orthorhombic indium vanadate by DFT-r2SCAN => density 4.673 g/cm³, mean distance to the nearest neighbour 1.781 Å, lattice constant a 5.756 Å, lattice constant b 8.518 Å, lattice constant c 6.661 Å, mean distance from the In site to its 6 nearest neighbours 2.169 Å [experimental value: a = 5.733, b = 8.501, c = 6.559 Å (powder XRD, on the paper's own axes); InVO4 (phase not stated): density = 4.61 g/cm³ (crystalline phase)]
NiO (space group R-3m), -3% uniaxial strain along [1-100] by mBEEF => volume 9 Å³ per atom [experimental value: unstrained NiO (Fm-3m): volume = 9.12 Å³/atom (diffraction)]
monoclinic VIr (space group #12) by DFT-r2SCAN => volume 14 Å³ per atom [experimental value: VIr (P4/mmm): volume = 13.79 Å³/atom (diffraction)]
wurtzite GaAs (space group P63mc) by DFT-r2SCAN => energy relative to the zinc blende structure 11.82 meV/atom
tetragonal FrAgCuPo₂ (space group #119) by DFT-PBEsol => volume 32 Å³ per atom
hexagonal diamond Si (space group P63/mmc), +2% biaxial strain in the (11-20) plane, other dimensions held by DFT (LDA) (remark: without LO-TO splitting) => highest zone-center phonon frequency 491 cm⁻¹ [experimental value: unstrained Si (4-layer polytype, P63/mmc): highest zone-centre phonon = 516 cm⁻¹ (powder, Raman at room temperature)]
orthorhombic Sc₂Cu₂Zn (space group #71) by DFT-PBEsol (remark: without LO-TO splitting) => highest zone-center phonon frequency 257 cm⁻¹
RbLi2OCl (space group P4/mmm) by DFT-PBEsol => volume 19 Å³ per atom
CsRbAu2Te2Se4 (space group C2) by DFT-r2SCAN => density 5.733 g/cm³, mean distance to the nearest neighbour 2.682 Å, lattice constant a 6.907 Å, lattice constant b 12.92 Å, lattice constant c 7.898 Å, β of the conventional cell 103.4 °
orthorhombic HfNb₂C₂ (space group #71) by DFT (LDA) => density of states within about 0.2 eV of the Fermi level 0.306 states/eV per atom
V5Si (space group Cmmm) by SOGGA => density of states within about 0.2 eV of the Fermi level 0.951 states/eV per atom
cubic CaMnCr₄Se₈ (space group #216), under uniaxial strain of +0.5% in the [111] direction by DFT-PBEsol => largest spin moment on one atom 4.201 μB, energy relative to the unstrained cell 0.094 meV/atom, uniaxial stress, positive in tension 0.274 GPa